First-principles data

- GaAlN2 in P3m1, neutral Al interstitial, 36-atom cell, from the pure elements: SevenNet-l3i5 (machine-learned potential) defect formation energy 5.88 eV
- Ga2AlP2As in P3m1, (11-20) surface, 7.9 Å film: PBEsol+D3 (remark: doubtful: it includes the strain energy of another functional's geometry) γ_surf 1.00 J m⁻²
- TaNbC2(10-10) surface in P-3m1, 8.1 Å thick layer: r2SCAN+SOC calculated band gap 0.00 eV
- VCo2NiSi2 in P21/m, (010) surface, 7.1 Å film: DFT (PBE) electronic DOS in a window of about ±0.2 eV centered on the Fermi energy 0.806 states/eV per atom
- YScSi2O7 in C2: DFT (PBE) cell volume per atom 12.5 A^3/atom
- WSe2, 2D form: HSE06@PBE valence band maximum below the vacuum level 5.25 eV
- Si2CGe(100) surface in Pmn21, 6.8 Å thick layer: DFT (PBEsol) γ_surf 1.25 J m⁻²
- WMo3N4 in P-3m1, neutral point defect V_N (next to 3 Mo and 3 W), simulation box of 32 atoms: DFT (PBE) electronic DOS in a window of about ±0.4 eV centered on the Fermi energy 0.416 states/eV per atom
- GaBi in P4/nmm: DFT-LDA electronic DOS in a window of about ±0.4 eV centered on the Fermi energy 0.326 states/eV per atom
- rock-salt TiN(001) surface, 16.8 Å thick layer: DFT (PBE) electronic DOS in a window of about ±0.2 eV centered on the Fermi energy 0.413 states/eV per atom
- 1T-PtSSe, 2D form, 2L: DFT (PBE) (remark: doubtful) valence band maximum below the vacuum level 4.62 eV
- Ga5AlN6 in Cm, neutral N vacancy (site 2 of 6), 24-atom cell: DFT (PBE) average outward displacement of the defect's nearest neighbors -0.059 Å, largest displacement of a host atom 0.063 Å
- sinoite (Si2N2O), (010) face, 11.0 Å thick layer: DFT-LDA valence band maximum below the vacuum level 6.81 eV
- SnPtSSe3 in P3m1, point defect As_Se (site 1 of 3), 1 out of 12: PBE+D3(BJ) electronic DOS in a window of about ±0.4 eV centered on the Fermi energy 0.254 states/eV per atom
- InGa5Al2As8 in Pm: DFT (PBEsol) calculated band gap 0.46 eV
- MgZnO2 in P3m1: WC (remark: doubtful: it includes the strain energy of another functional's geometry) formation energy -2.07 eV/atom
- Si5C in I-4m2: DFT (PBEsol) electronic DOS in a window of about ±0.2 eV centered on the Fermi energy 0.066 states/eV per atom
- GaAl4As5 in I-4, (100) surface, 9.0 Å film: HSE06 hybrid DFT EA 4.21 eV
- TaS2, P substituting for S in a sheet, 1 in 24: DFT (PBE) electron work function 5.19 eV
- NbSe2 in P63/mmc: PBE+D3(BJ) formation energy -0.85 eV/atom
- PbSi3CGe3(010) surface in Cm, 7.7 Å thick layer: DFT (PBEsol) calculated band gap 0.00 eV
- Zr2NbN3(10-10) surface in P-3m1, 8.3 Å thick layer: optB88-vdW electron work function 3.96 eV
- YInAlN3 in P3m1, point defect Zn_Al, 1 out of 9: PW91+U (remark: doubtful) cell spin magnetic moment 0.001 μB, largest local magnetic moment (spin contribution) 0.000 μB
- monoclinic HfO2 in P21/c: MACE-MPA-0+D3(BJ) (machine-learned potential) cell volume per atom 11.6 A^3/atom; vs observed: volume = 11.53 Å³/atom (diffraction)
- CdZnSSe in Pmm2: DFT (PBE) unit cell dimension a 4.075 Å, lattice parameter b 4.124 Å, cell length c 5.886 Å, mass per unit volume 4.850 g cm⁻³, average nearest-neighbor distance 2.463 Å, mean interatomic distance between zinc and its 4 nearest neighbouring atoms 2.443 Å
- Si3C2Ge(100) surface in I-4m2, 9.8 Å thick layer: DFT (PBEsol) electronic DOS in a window of about ±0.2 eV centered on the Fermi energy 0.134 states/eV per atom
- ScCd3, (0001)-oriented slab, approximately 10 Å thick, with Mg on the outermost Cd sites: DFT (PBEsol) average nearest-neighbor distance 2.990 Å, vertical distance between the top and bottom atoms 7.520 Å, nearest-neighbor distance between a substituted site and the rest of the film 3.090 Å
- Li2Mg(100) surface in Cmcm, 4.9 Å thick layer: PET-MAD-S 1.6 (machine-learned potential) γ_surf 0.53 J m⁻²
- 2H-SiC: MS2 calculated width of the largest electronic gap close to EF 2.608 eV, calculated E_gap (HOMO-LUMO) 2.608 eV; vs observed: band gap = 3.2 eV (2H)
- Co in Fm-3m: DFT (PBE) electronic DOS in a window of about ±0.4 eV centered on the Fermi energy 1.116 states/eV per atom, DOS spin polarization near EF -56.60 %, largest local magnetic moment (spin contribution) 1.652 μB; vs observed: Co (cubic close-packed (fcc), nanocrystalline, Fm-3m): ordered moment = 1.8 μB (film, 21.6 nm, for Co, 300 K, SQUID magnetometry)
- delafossite CuRhO2(10-10) surface, 4.5 Å thick layer: DFT (PBEsol) electron work function 5.63 eV
- TiSnS4(110) surface in Imma, 5.1 Å thick layer: DFT-LDA valence band maximum below the vacuum level 6.00 eV